DFT results

Compound  Space group  Case  Method  Remark  Result  experiment
Cu₂SiSe₃  No. 36  gap: HSE06, wavelength: 589, thickness: 500  r2SCAN+rVV10 with independent particles and HSE06's gap, at long wavelengths  -  index of refraction n(λ → ∞) at the independent-particle level 2.92; static birefringence Δn (IPA) 0.140  -
Rh2GaAl  Fm-3m  (110) surface, sites: 1  RPA, on RPBE's structures  -  H adsorption energy (RPA) -0.36 eV  -
Hf₂Co₃Al  No. 166  -  DFT-r2SCAN  -  ρ 10.94 g/cc; ΔE vs. competing phases 151 meV per atom; cohesive energy per atom 5.44 eV atom⁻¹; density of states at the Fermi energy 0.71 per eV per atom  -
Hf₈C₃N₂  No. 12  He at an interstitial site (Heᵢ)  DFT-r2SCAN  -  ΔM_tot of the cell on adding one He atom 0.00 μB  -
Ru₂AlGeSi(0 0 1) surface  No. 123  sites: 2  RPA, on RPBE's structures  -  CO adsorption energy (RPA) -0.27 eV  -
Ta₃GaGe₅(1 1 1̄) surface  No. 5  -  DFT-r2SCAN  -  surface energy σ 1.57 J/m^2  -
Mg₂Cr₈Pd₉Pt₄Ag  No. 123  -  DFT-r2SCAN  -  enthalpy of formation -0.36 eV atom⁻¹  -
K5Ti4O6F9  P-3m1  -  DFT-HSE06  -  theoretical Eg 4.44 eV  -
MnRh₃IrGa₃  No. 227  -  DFT-r2SCAN  -  G 96 GPa; elastic modulus (E) 251 GPa  -
Li₁₈Hf₈TiN₁₈  No. 164  -  r2SCANh  -  enthalpy of formation -1.35 eV atom⁻¹  -
LiSn4Se4S4  F-43m  -  DFT-r2SCAN  -  cell volume per atom 24.1 Å³/atom  -
delta-WO₃(0 0 1) surface  -  -  DFT-r2SCAN  -  surface energy σ 0.46 J/m^2  -
Nb3S4  P63/m  (10-10) surface  the study of adsorption in BEEF-vdW (on RPBE's structures)  -  BEEF-vdW error estimate for E_ads(H) 0.09 eV; BEEF-vdW error estimate for E_ads(N) 0.18 eV; spread of the difference between the H* and N* binding energies across the BEEF-vdW ensemble 0.16 eV  -
Ni₄Rh(2 3 1) surface  No. 87  -  DFT-r2SCAN  -  surface energy σ 2.34 J/m^2  -
Ni2CuSi  I4/mmm  -  DFT-r2SCAN  -  cell volume per atom 10.7 Å³/atom  -
Y₇Al₁₆SbN₂₄  No. 6  -  r2SCANh  -  theoretical band-gap energy (incl. SOC) 2.31 eV; ρ 4.22 g/cc; ΔE vs. competing phases 142 meV per atom  -
AgS  Pbca  -  r2SCAN+rVV10  -  bulk elastic modulus 65 GPa  -
olivine-type CaYGaO₄  -  -  DD-r2SCANH with spin-orbit coupling  -  theoretical Eg 6.81 eV  -
cubic SrVO₃  No. 221  -  DFT-r2SCAN  -  G 114 GPa; elastic modulus (E) 288 GPa  shear modulus 90 GPa, Young's modulus 224 GPa
MnTi₃O₈  No. 115  -  DFT-HSE06  the magnetic order is undecided  magnetic moment per atom 0.25 μB per atom  -
Cs2NaTaTe4  I-42m  -  r2SCAN+rVV10  -  magnetic moment per atom 0.00 μB per atom  -
AlZr₂Te₂(0 0 1) surface  No. 139  -  r2SCAN+rVV10  -  WF 3.86 eV  -
Rh₇Au₅Be₁₀  No. 38  -  DFT-r2SCAN  -  bulk elastic modulus 192 GPa  -
FeTi3O7  P-1  -  DFT-r2SCAN  -  cell volume per atom 10.5 Å³/atom  -